{"formula": "Ga2Al2PAs3", "sg": "R3m, no. 160", "case": "in the unit cell of In2Al2PAs3", "xc": "r2SCAN+D3(BJ)+SOC", "calculated smallest direct gap [eV]": 0.810}
{"formula": "ZrSi2", "sg": "I4/mmm, no. 139", "xc": "HSE06 hybrid DFT", "calculated E_gap [eV]": 0.00, "expt.": "ZrSi2 (Cmcm): band gap = 0 eV (metallic, no gap)"}
{"formula": "C54 TiSi2", "sg": "Fddd", "case": "+2.4% uniaxial strain along [001], other dimensions held", "xc": "DFT (PBEsol)", "room-temperature resistivity [μΩ·cm]": 11.8, "expt.": "unstrained TiSi2 (C54, Fddd): resistivity = 15 μΩ cm"}
{"formula": "BiPSe3", "sg": "R3m", "case": "at 3 GPa", "xc": "optB88-vdW", "V/N [Å³/atom]": 23.8}
{"formula": "SrCa3SiGeO8", "sg": "C2, no. 5", "xc": "BLYP+D3(BJ)", "Sr4SiGeO8–Ca4SiGeO8 mixing energy (F222 endmembers as reference) [meV per atom]": 3.098}
{"formula": "Li2Ba2PAs", "sg": "P-6m2, no. 187", "xc": "r2SCAN meta-GGA", "V/N [Å³/atom]": 26.4}
{"formula": "LaIrAl3", "sg": "I4mm, no. 107", "xc": "N12", "calculated E_gap [eV]": 0.00}
{"formula": "Ba2SiAl", "sg": "R3m, no. 160", "case": "in the unit cell of Ba2GaAl", "xc": "DFT (PBEsol)", "ρ0λ within the basal plane [10⁻¹⁶ Ω m²]": 14.14, "ρ0 × λ (∥ c) [10⁻¹⁶ Ω m²]": 40.06}
{"formula": "MgHgTe2", "sg": "I-42d, no. 122", "xc": "EV93", "calculated smallest direct gap [eV]": 1.246}
{"formula": "SnS2", "sg": "Fd-3m", "xc": "HSE06 hybrid DFT", "calculated E_gap [eV]": 2.15, "expt.": "SnS2 (hexagonal, P-3m1): band gap = 2.3 eV"}
{"formula": "Nb3CoIr2Al6", "sg": "Cmmm, no. 65", "xc": "OFR2", "V/N [Å³/atom]": 14.5}
{"formula": "rhombohedral BaTiO3", "xc": "HSE06 hybrid DFT", "remark": "without LO-TO splitting", "highest phonon wavenumber at q = 0 (without LO–TO splitting) [cm^-1]": 563, "expt.": "highest zone-centre phonon = 522 cm⁻¹ (single crystal, Raman scattering)"}